DFT results

S5 Sn3 Ta1 Te3 (Pm) by DFT-LDA (remark: doubtful: it includes the strain energy of another functional's geometry) → formation energy per atom -0.45 eV/atom
sodium lanthanum vanadium oxide NaLaVO4 (P4/nmm) by SevenNet-0 (machine-learned potential) (remark: not the ground state) → volume 13.4 Å³ per atom
BeO (beryllia) (P42/mnm), +3% biaxial strain in the (110) plane by DFT (PBEsol) → lowest ω_opt(Γ) (< 0 if imaginary) 190.2 cm^-1, orientationally averaged electronic relative permittivity εr,∞ 3.071, n_avg (long-wavelength limit, mean over directions) 1.752; vs experiment: unstrained BeO (P63mc): electronic permittivity = 2.9 (square of refractive index); unstrained BeO (bromellite (wurtzite type), P63mc): refractive index = 1.719 (at 589 nm)
Se2 Te1 (P41212) by r2SCAN meta-GGA (remark: doubtful) → εs 43.2
Hg1 Mn3 Se2 Te2 (P3m1) by r2SCAN meta-GGA (remark: not the ground state) → lowest ω_opt(Γ) (< 0 if imaginary) 21.66 cm^-1
CuAu-ordered copper indium disulfide (P-4m2) by WC → formation energy per atom -0.52 eV/atom; vs experiment: CuInS2 (I-42d): formation enthalpy = -221.7 kJ/mol
cobalt tin silicide Co4SnSi7 (P-43m) by DFT-LDA → formation energy per atom -0.47 eV/atom
Se5 Sn6 Te1 (C2/m) by DFT (PBEsol) → formation energy per atom -0.42 eV/atom
Ga2 N4 Si1 Zn1 (I-42m) by PBEsol0 → calculated VBM–CBM gap 4.61 eV
As1 I1 Ra2 (R-3m), -3% uniaxial strain along [11-20] by DFT (PBEsol) → strain energy 3.827 meV per atom, σ (uniaxial, tension positive) -0.926 GPa
lithium cadmium indium selenide LiCd2InSe4 (I-42m) by PET-MAD-S 1.6+D3(BJ) (machine-learned potential) → c44 22.52 GPa, highest Γ-point phonon frequency of the simulation cell 345.4 cm^-1, ν (Hill average) 0.340, isotropic aggregate VP 3.480 km/s, vt (polycrystal) 1.715 km/s, θD from elastic constants 191.2 K
lutetium cobalt hydride LuCoH6 (R-3m), +2.25% biaxial strain in the (0001) plane, other dimensions held by PET-OMAD-S+D3(BJ) (machine-learned potential) → strain energy 6.368 meV per atom, direction-averaged in-plane stress σip (positive for tension) 5.655 GPa
In2GaAl2N5 (I-4m2) by r2SCAN meta-GGA → volume 12.5 Å³ per atom
gold silver fluoride AuAgF6 (R-3) by WC (remark: doubtful: it relaxed to a cell whose proportions differ from the given one's by over 8%) → direction-averaged hole mass mh (harmonic mean) 1.095 mₑ
lithium yttrium telluride LiYTe2 (I41/amd) by DFT (PBEsol) → effective mass of electrons 0.31 mₑ
Cd3 Mg1 S3 Te1 (R3m) by r2SCAN meta-GGA → lowest ω_opt(Γ) (< 0 if imaginary) 48.10 cm^-1
Y-Ir-Zn compound Y3Ir2Zn (P4/mmm) by DFT (PBEsol) → formation energy per atom -0.64 eV/atom
cubic perovskite BaFeO3, at 3 GPa by OFR2 → total magnetic moment per atom 0.70 μB/atom; vs experiment: BaFeO3 (cubic perovskite, Pm-3m) at ambient pressure: saturation moment per atom = 0.7 μB (powder, in a saturating field, magnetisation)
Sc2NS (R-3m) by r2SCAN meta-GGA → formation energy per atom -2.14 eV/atom
scandium zinc indium oxide ScZn3InO6 (R3m), at 4 GPa by HSE12s+SOC → calculated smallest valence-to-conduction band gap at the same k-point 3.536 eV
molybdenum germanide MoGe (Pm-3m) by HSEsol (remark: without LO-TO splitting) → highest optical phonon frequency at Γ 205 cm^-1
Ag2 Br1 H6 I1 P2 (Pm) by DFT (PBEsol) → calculated smallest valence-to-conduction band gap at the same k-point 2.270 eV
InGaSe2Te (Cm), -1.5% biaxial strain in the (001) plane by r2SCAN+D3(BJ) → lowest ω_opt(Γ) (< 0 if imaginary) 14.80 cm^-1
SnSe2 (Fdd2) by r2SCAN meta-GGA (remark: without LO-TO splitting) → highest optical phonon frequency at Γ 262 cm^-1